Computed values

* C49 hafnium disilicide [No. 63], neutral vacant Si site (next to 4 Hf and 4 Si), 30-atom supercell: DFT (r2SCAN) electronic density of states near the Fermi level (within about 0.4 eV) 0.230 states/eV per atom
* trigonal C₄Ge₂Si₅Sn [No. 156]: GFN1-xTB (tight binding) electronic density of states near the Fermi level (within about 0.4 eV) 0.112 states/eV per atom, Hill shear modulus 53.01 GPa, VRH Young's modulus 139.2 GPa, C11 202.4 GPa, C12 63.67 GPa, C13 80.50 GPa
* zincblende GeSi [No. 216], In atom occupying a Si lattice site, substituted fraction x = 1/27: DFT (r2SCAN) substitution energy 0.99 eV
* (0001)-oriented 4H hexagonal silver surface, 7.2 Å thick film: SCC-DFTB (tight binding) surface energy γ 1.08 J/m^2 [experiment: Ag (Fm-3m): mean surface energy = 1.14 J/m² (crystal-vapor)]
* rhombohedral MgO₂Zn [No. 166], F atom occupying an O lattice site, substituted fraction x = 1/14: DFT (PBEsol) lattice constant a 3.034 Å, c-axis length 14.79 Å, mean dopant-site bond length (CN = 6) 2.258 Å, lattice volume change on a per-atom basis 3.120 %
* monoclinic AuC₂CoSe₂ [No. 7]: DFT (PBE) (remark: doubtful) Hill shear modulus 66.04 GPa, VRH Young's modulus 165.3 GPa, polycrystalline Poisson's ratio ν (Hill average) 0.252, longitudinal wave speed cL in a polycrystal 4.755 km/s, aggregate shear-wave velocity VS 2.739 km/s, Debye temperature ΘD from the average sound velocity 377.8 K
* (110)-oriented tetragonal Hf₂N₃Ti surface [No. 139], 4.5 Å thick film: SevenNet-0 (machine-learned potential) surface energy γ 1.34 J/m^2
* rhombohedral GeSi₂Sn [No. 160], Mg atom occupying a Sn lattice site, substituted fraction x = 1/7: DFT (PBEsol) (remark: doubtful) substitution energy 1.29 eV
* orthorhombic Al₂AsIn₂P₂Sb [No. 25]: BLYP volume 27.7 Å3/atom
* C15 Ni₂Sc, neutral antisite Sc on the Ni sublattice, 24-atom supercell: DFT (PBEsol) mean outward relaxation of the nearest neighbours around the defect 0.034 Å, maximum host-atom displacement 0.131 Å
* cubic AsIn₄P₃ [No. 215], Ge atom occupying a P lattice site, substituted fraction x = 1/12: DFT (PBE) lattice constant a 6.017 Å, mean dopant-site bond length (CN = 4) 2.621 Å, lattice volume change on a per-atom basis 0.784 %
* monoclinic Al₂Ga₂O₈Si [No. 8], Ge atom occupying an Al lattice site (6-fold site), substituted fraction x = 1/4: MACE-MPA-0 (machine-learned potential) substitution energy 4.36 eV
* monoclinic AlIn₃N₄ [No. 6]: HSE06@PBE calculated bandgap 1.39 eV
* Ti2InN3 [P-3m1], (10-10) surface, 8.0 Å film: MACE-MPA-0 (machine-learned potential) surface energy γ 1.23 J/m^2
* ScGaAlN3 [P3m1]: MACE-MPA-0+D3(BJ) (machine-learned potential) volume 12.0 Å3/atom
* rhombohedral In₂SSe [No. 160]: HSE06@PBE calculated bandgap 1.01 eV
* Ga6P3Sb2As [C2], (100) surface, 18.4 Å film: PET-OMAD-S (machine-learned potential) surface energy γ 0.59 J/m^2
* hexagonal diamond (carbon), (101̄0) surface plane, H-passivated thin film, t = 17.4 Å: DFT (r2SCAN) E_vac − E_CBM 0.51 eV
* (112̄0)-oriented trigonal AuNiPdSn surface [No. 156], 8.0 Å thick film: DFT (PBEsol) electronic density of states near the Fermi level (within about 0.2 eV) 0.566 states/eV per atom
* Sn2GeSe6 [P-31m], sheet, 1 layer: rev-vdW-DF2 cleavage energy 0.28 J/m^2
* trigonal C₃NbSi₂ [No. 156]: PW91 electronic density of states near the Fermi level (within about 0.4 eV) 0.369 states/eV per atom
* TiMoN2 [C2/m], V substituting for Mo (site 3 of 3), 1 in 8: DFT (PBEsol) substitution energy -1.03 eV
* orthorhombic MoTa [No. 65]: WC electronic density of states near the Fermi level (within about 0.2 eV) 0.662 states/eV per atom, average Fermi velocity 6.978 10⁵ m/s
* (110)-oriented chalcopyrite silver indium selenide surface [No. 122], 6.4 Å thick film: rev-vdW-DF2 ionization potential (IP) 5.82 eV
* trigonal AuPdSn₂ [No. 164]: DFT (PBE) volume 22.0 Å3/atom
* (111)-oriented c-silicon surface, H-passivated thin film, t = 6.3 Å: DFT (PBE) ionization potential (IP) 4.94 eV
* MnP-type cobalt monophosphide: DFT (PBEsol) volume 11.1 Å3/atom [experiment: volume = 11.66 Å³/atom (diffraction)]
* monoclinic Cd₂O₈Sn₃ [No. 12]: DFT (PBE) min. optical phonon freq. at Γ (imag. as negative) 85.29 1/cm
* monoclinic Hf₂Se₆Zr [No. 12], nanosheet, 1L nanosheet: HSE06@PBE E_vac − E_CBM 4.66 eV
* wolframite indium tantalate: PET-OMAD-S (machine-learned potential) volume 12.1 Å3/atom [experiment: volume = 11.98 Å³/atom (diffraction)]
* monoclinic Cu₄Ga₃InO₈ [No. 10], Hg atom occupying a Cu lattice site (site 1 of 2), substituted fraction x = 1/8: PET-OMat-S (machine-learned potential) substitution energy 1.45 eV
* Pd2GeSi [Pmn21]: WC electronic density of states near the Fermi level (within about 0.2 eV) 0.244 states/eV per atom